{"formula": "monoclinic NaLuO2", "sg": "C2/c, no. 15", "xc": "HSE06", "calculated band gap [eV]": 5.72}
{"formula": "GdPtAu", "sg": "Pnma", "xc": "r2SCAN", "volume [A^3/atom]": 20.9}
{"formula": "tetragonal Tl2Hg6Te7", "sg": "P-42_1m, no. 113", "xc": "a Pourbaix diagram (r²SCAN, with tabulated energies of ions and oxides)", "maximum percentage of non-O, non-H atoms lost to dissolution or gas evolution at pH 7 from −0.7 to 0.7 V [%]": 60, "volume ratio of oxygen-containing solid products to the parent phase at its least stable potential between −0.7 and 0.7 V at pH 7": 0.0, "maximum Pourbaix decomposition energy at pH 7 from −0.7 to 0.7 V [eV atom⁻¹]": 0.38}
{"formula": "cubic KSr3GeCl3", "sg": "I4_132, no. 214", "xc": "HSEsol", "calculated smallest direct gap [eV]": 0.75, "ρ_calc [g/cm3]": 3.23, "energy relative to competing phases [meV atom⁻¹]": 56}
{"formula": "Sr4HgCdPb2", "sg": "R-3m", "xc": "r2SCAN", "ρ_calc [g/cm3]": 6.71, "energy relative to competing phases [meV atom⁻¹]": 2, "cohesive energy per atom [eV atom⁻¹]": 2.45, "Fermi-level density of states [per eV per atom]": 0.033}
{"formula": "rhombohedral KInI2", "sg": "R-3m, no. 166", "xc": "HSE06", "calculated band gap [eV]": 3.13}
{"formula": "RbMnSbSe3", "sg": "Cmc21", "xc": "r²SCAN+rVV10", "ρ_calc [g/cm3]": 4.77, "energy relative to competing phases [meV atom⁻¹]": 41, "cohesive energy per atom [eV atom⁻¹]": 3.36}
{"formula": "trigonal Eu2C6S", "sg": "P-3m1, no. 164", "xc": "r2SCAN", "formation enthalpy [eV atom⁻¹]": -0.64}
{"formula": "orthorhombic B2O3", "sg": "Fdd2, no. 43", "xc": "r2SCAN", "magnetic moment per atom [μB per atom]": 0.00}
{"formula": "hexagonal Mg3BN3", "sg": "P6_3/m, no. 176", "xc": "r2SCAN", "energy relative to competing phases [meV atom⁻¹]": 40}
{"formula": "monoclinic NaLa2IrO6", "sg": "P2_1/c, no. 14", "xc": "r2SCAN", "volume [A^3/atom]": 13.4, "observed": "volume 13.35 Å³/atom (diffraction)"}
{"formula": "orthorhombic Hf3Ge2SiTe3", "sg": "Pmmn, no. 59", "xc": "r²SCAN+rVV10", "volume [A^3/atom]": 22.5}